Simulation summary

formula; space group; case; method; remark; result; experimental value
LiAgTa2O6; #146; neutral vacant Ta site (site 2 of 2), supercell of 40 atoms; TPSS; -; "M_tot per cell 1 μ_B; maximum spin magnetic moment on a single atom 0.351 μ_B"; -
BeCoNiGe(110) slab; #216; film 5.8 angstroms in thickness; DFT-PBEsol; -; workfunction 5.02 eV; -
BaSeS3(100) slab; #11; film 16.3 angstroms in thickness; LAK; doubtful: it includes the strain energy of another functional's geometry; surface formation energy 0.36 J m⁻²; -
TiS2; -; neutral vacant S site in a sheet, supercell of 48 atoms, under titanium-rich conditions; DFT-PBE; doubtful: it includes the strain energy of another functional's geometry; formation enthalpy -0.67 eV; -
PtAu(11-20) slab; #187; film 5.6 angstroms in thickness; DFT-PBEsol; -; surface formation energy 1.73 J m⁻²; -
C14 ZrMn2; #194; -; DFT-r2SCAN; -; total magnetic moment per atom 0.70 μB per atom; -
TaWGe2Si2; C2/m; -; DFT-PBE; -; "density of electronic states g(E) within roughly 0.2 eV on either side of the Fermi level 0.265 states/eV per atom; G_H 145.3 GPa; polycrystalline Young's modulus (Hill) 342.8 GPa"; -
Heusler TiAlRu2; Fm-3m; -; DFT-PBEsol; -; mean atomic volume 13.7 Å³ per atom; -
In3PAsSb; #8; -; DFT-r2SCAN; -; enthalpy of formation -0.31 eV/atom; -
ordered In0.75Ga0.25P; #38; neutral P-on-Ga antisite, 32-atom supercell, referenced to the pure elements; DFT-PBE; doubtful: it includes the strain energy of another functional's geometry; formation enthalpy 2.41 eV; -
tetragonal SrMoO4; -; -; PET-OMat-S (machine-learned potential); -; mean atomic volume 15.2 Å³ per atom; volume = 14.71 Å³/atom (diffraction)
fluorite-type PtIn2; -; substitutional Pd impurity at the Pt site, 1 in every 8 substituted; DFT-PBE; -; density of electronic states g(E) within roughly 0.4 eV on either side of the Fermi level 0.418 states/eV per atom; -
YVAl6(100) slab; #107; film 8.0 angstroms in thickness; DFT (LDA); doubtful: it includes the strain energy of another functional's geometry; surface formation energy 1.46 J m⁻²; -
ordered W0.5Mo0.5S2; #187; substitutional In impurity at the Mo site, 1 in every 4 substituted; r2SCAN+D3(BJ); -; "a 3.241 angstrom; cell length c 12.22 angstrom; average distance from the dopant site to its 6 nearest neighbors 2.537 angstrom; relative change in volume per atom 3.359 %"; -
Pb4SnSeTe4; #160; -; DFT-PBE; doubtful; directionally averaged hole effective mass (harmonic mean) 0.111 mₑ; -
CuSnO2; P4mm; sheet, 2 layers; rev-vdW-DF2; doubtful; workfunction 5.29 eV; -
Ag3NbS4; #215; -; DFT-PBE; -; mean atomic volume 28.3 Å³ per atom; -
B20 OsSi(001) slab; -; film 4.7 angstroms in thickness; PW91; -; workfunction 5.07 eV; -
InGa2As3; #156; substitutional C impurity at the As site (site 5 of 6), 1 in every 18 substituted; SCAN; doubtful: it includes the strain energy of another functional's geometry; substitution energy 2.40 eV; -
MnAlGe; -; (100) surface slab, thickness ≈ 10 Å, Na substituted for the outermost Mn; PBE+rVV10L; -; workfunction 2.35 eV; -
In2AlN3; -; (100) surface slab, slab thickness of about 10 Å, indexed in the ordered cell, In atoms nearest the surface replaced with Sc; DFT-PBE; -; conduction band minimum below the vacuum level 2.06 eV; -
21R-SiC; -; substitutional N impurity at the C site (site 7 of 7), 4.76% N doping; DFT-PBEsol; -; "a 3.076 angstrom; cell length c 52.75 angstrom; average distance from the dopant site to its 4 nearest neighbors 1.900 angstrom; relative change in volume per atom -0.601 %"; -
ordered PtGe0.5Si0.5; #6; neutral Si self-interstitial, 32-atom supercell, referenced to the pure elements; optB88-vdW; doubtful: it includes the strain energy of another functional's geometry; formation enthalpy 4.12 eV; -
NiCu2; #225; -; DFT-PBE; -; "a 5.493 angstrom; density ρ 7.447 g/cc; average nearest-neighbor distance 2.378 angstrom; smallest interatomic separation 2.378 angstrom"; -